Computed values

Calculations on orthorhombic Mn$_4$ScLuC$_4$ (F222) (+3.6% biaxial strain in the (001) plane) with PET-MAD-S 1.6 (machine-learned potential) yield an atomic volume of 11 Å³/atom.

With r2SCAN, we obtain for orthorhombic Ru$_2$CdP (Cmcm) a ρ of 9.377 g/cm³, a mean nearest-neighbour distance of 2.441 angstrom, a cell length a of 3.075 angstrom, a unit cell dimension b of 13.20 angstrom, a unit-cell edge length c of 6.032 angstrom and a ⟨d⟩ from the Cd site to its 13 NNs of 2.993 angstrom.

With SevenNet-0 (machine-learned potential), we obtain for monoclinic Al$_2$Si$_2$O$_7$ (P2$_1$/m) a shear modulus (VRH average) of 71.39 GPa, a Young's modulus E in the Hill approximation of 175.2 GPa, a ν$_{VRH}$ of 0.227, an isotropic aggregate V$_P$ of 7.979 km s⁻¹, a S-wave velocity of the polycrystalline material of 4.741 km s⁻¹ and an elastic Debye temperature θ$_D$ of 712.5 K.

Calculations on tetragonal Sn$_4$V (I$\bar{4}$2m) with rMS-RPBEl yield a total magnetic moment per atom of 0.0 μB per atom.

With rVV10, we obtain for orthorhombic C$_3$H$_{20}$N$_4$S$_{10}$ (Fmm2) (at 0.5 GPa) an atomic volume of 13 Å³/atom.

Calculations on monoclinic In$_2$Y$_4$O (P2$_1$/m) (+2% biaxial strain in the (001) plane) with r2SCAN yield an atomic volume of 27 Å³/atom.

With r2SCAN, we obtain for D1a Ni$_4$Mo (+2% biaxial strain in the (110) plane) a calculated energy gap of 0.0 eV. Experimentally, unstrained Ni4Mo (I4/m) has a band gap of 0 eV (metallic, no gap).

Calculations on monoclinic Al$_5$CrTi$_6$ (P2/m) with WC (remark: doubtful: it includes the strain energy of another functional's geometry) yield a formation enthalpy of -0.3 eV atom⁻¹.